Computed values

Calculations on monoclinic Hf2TiGeO8 (P2, #3) with SCAN (remark: doubtful: it includes the strain energy of another functional's geometry) yield an energy of mixing from HfTiO4 and HfGeO4 in the P2/c structure of -3.693 meV/atom.
Calculations on neutral interstitial S in trigonal TiSnS3Se (P3m1, #156) (24-atom supercell) with PBE+D3(BJ) (remark: doubtful: the moment doesn't fit the electron count, so bands are partly filled on this k-mesh) yield a net spin moment of the cell of 0.856 μB and a largest spin moment on one atom of 0.187 μB.
With DFT (r2SCAN), we obtain for monoclinic In2GaAl2P5 (Cm, #8) a lattice constant a of 6.903 Å, a lattice constant b of 3.986 Å and a lattice constant c of 16.46 Å.
With hybrid DFT (HSE06), we obtain for rhombohedral PbSnSTe (R3m, #160) a calculated widest gap near the Fermi level of 0.688 eV and a calculated gap between filled and empty levels of 0.688 eV.
With HSE06@PBE, we obtain for zinc-blende CdSe (F-43m) a calculated smallest direct gap of 1.315 eV. When it is measured, the band gap is 1.7 eV (sphalerite, 300 K, direct).
With PET-OMat-S (machine-learned potential), we obtain for a (1 0 0)-oriented surface of orthorhombic PdNiGeSi (Pmn21, #31) (5.2 Å thin film) a surface energy of 1.17 J/m2.
Calculations on a neutral missing O atom in monoclinic NaVO2 (C2/m, #12) (+1.5% equibiaxial strain in (001) ∥ {0001}_hex, supercell size: 36 atoms) with DFT (PBEsol) (remark: not the ground state; doubtful) yield a net spin moment of the cell of 18 μB.
Calculations on As on the Se site in trigonal WSSe (P-3m1, #164) (1 in every 8 substituted) with PBE+D3(BJ) yield a lattice constant a of 3.226 Å, a lattice constant c of 12.30 Å, a mean distance from the doped site to its 3 nearest neighbours of 2.552 Å and a change in volume per atom of -0.718 %.
With DFT-LDA, we obtain for a (11-20)-oriented surface of wurtzite cuprous chloride (5.7 Å thin film) an electron affinity of 3.75 eV.
Calculations on a neutral missing N atom (site 1 of 3) in trigonal Ga2NP (P3m1, #156) (36-atom supercell) with DFT (PBEsol) yield a mean outward shift of the defect site's first shell of neighbours of 0.035 Å and a largest shift of a host atom of 0.303 Å.
Calculations on Cd substituting for Sb (site 1 of 3) in a sheet of BiSb3Se6 (1 in 6) with TPSS (remark: doubtful) yield a work function of 5.58 eV.
Calculations on the (010) surface of Ru2P (Pnma) (7.7 Å film) with DFT (PBEsol) yield a surface energy of 2.44 J/m2.
Calculations on Sn on the Al site (site 3 of 3) in orthorhombic TiTaAl6 (Cmmm, #65) (1-in-24 doping, with +1.5% equibiaxial strain parallel to (001), a {110} plane of the underlying tetragonal lattice) with DFT (r2SCAN) yield a density of states within about 0.4 eV of the Fermi level of 0.267 states/eV per atom.
With DFT (PBEsol), we obtain for a neutral missing S atom in gamma-calcium sulphate (P6222, #180) (36-atom supercell) a net spin moment of the cell of 2 μB.
Calculations on B19 MoIr with DFT (PBE) yield a volume of 15.0 Å³/atom. As measured, it has a volume of 14.64 Å³/atom (diffraction).
With GFN1-xTB (tight binding), we obtain for orthorhombic Ga2PAs (Pmn21, #31) an elastic Debye temperature of 322.1 K.
With PET-MAD-S 1.6 (machine-learned potential), we obtain for a 2D form of Mo2WSe3Te3 (remark: doubtful: the cell and its end members may not have kept one structure) an energy of mixing from WSeTe and MoSeTe as such sheets of 1.523 meV/atom.
With PBE+D3(BJ), we obtain for a neutral missing S atom (site 4 of 4) in hexagonal NbMo3S8 (P-6m2, #187) (36-atom cell, chemical potentials of the pure elements) a formation energy of 2.83 eV.
Calculations on In3GaSe3S (Pm) with PBE+D3(BJ) yield a density of 5.203 g/cm³, a mean distance to the nearest neighbour of 2.542 Å, a lattice constant a of 6.813 Å, a lattice constant b of 3.927 Å, a lattice constant c of 8.467 Å and a β of the conventional cell of 105.7 °.
With DFT (PBEsol), we obtain for the (110) surface of TaRe2 (I4/mmm) (4.5 Å film) a work function of 4.64 eV.
Calculations on a sheet of α-SnO (P4/nmm) (2 layers) with PBE+D3(BJ) yield an ionization potential of 4.52 eV. In the lab, SnO (P4/nmm) shows an ionisation energy of 4.65 eV (film, p-type, measured in air, photoelectron spectroscopy in air).
Calculations on a 2D form of BiSbSTe2 with vdW-DF2 yield an electron affinity of 4.45 eV.
Calculations on cubic Nb3Cd (Pm-3n, #223) with DFT (PBEsol) yield a bulk modulus of 168 GPa.
Calculations on rhombohedral MgCdSn2O6 (R3, #146) with SevenNet-0 (machine-learned potential) yield a shear modulus (Hill average) of 55.20 GPa, a Young's modulus (Hill average) of 146.2 GPa, a highest zone-centre vibration of the computed cell of 599.4 cm⁻¹, an energy of mixing from MgSnO3 and CdSnO3 in the R32 structure of -1.356 meV/atom, a Poisson's ratio (Hill average) of 0.324 and a longitudinal speed of sound in a polycrystal of 5.831 km/s.
With HSE06@PBE, we obtain for the (11-20) surface of 4H-ZnS (P63mc) (3.8 Å film) an electron affinity of 2.96 eV. In the lab, ZnS (zincblende, F-43m) shows an electron affinity of 3.9 eV.
With DFT (PBEsol), we obtain for Hg on the Al site in 2H delafossite cuprous aluminate (-1% biaxial strain in the (0001) plane, 1/8 doping) a lattice constant a of 2.821 Å, a lattice constant c of 11.49 Å, a mean distance from the doped site to its 6 nearest neighbours of 2.143 Å and a change in volume per atom of 1.481 %.
Calculations on neutral interstitial Ti in trigonal Ti3Ta3Al2C4 (P-3m1, #164) (48-atom supercell) with DFT (PBE) yield a density of states within about 0.4 eV of the Fermi level of 0.356 states/eV per atom.
With DFT (PBEsol), we obtain for Sb substituting for Ge in PtPdGeSi (P21/m) (1 in 8) a lattice constant a of 5.643 Å, a lattice constant b of 3.637 Å, a lattice constant c of 6.111 Å, a mean distance from the doped site to its 8 nearest neighbours of 2.762 Å and a change in volume per atom of 1.803 %.
With DFT (PBEsol), we obtain for the (110) surface of rock-salt SrSe (Fm-3m) (8.8 Å film) a surface energy of 0.77 J/m2.
Calculations on tetragonal In4SbAs3 (I-42m, #121) with DFT (PBE) yield a density of states within about 0.4 eV of the Fermi level of 0.426 states/eV per atom.
Calculations on the (100) surface of AgCuIn4 (I422) (6.9 Å film) with DFT (PBE) yield a surface energy of 0.45 J/m2.
Calculations on orthorhombic MgZn3S2Se2 (Amm2, #38) with DFT (PBEsol) yield a lattice constant a of 3.926 Å, a lattice constant b of 7.910 Å and a lattice constant c of 11.13 Å.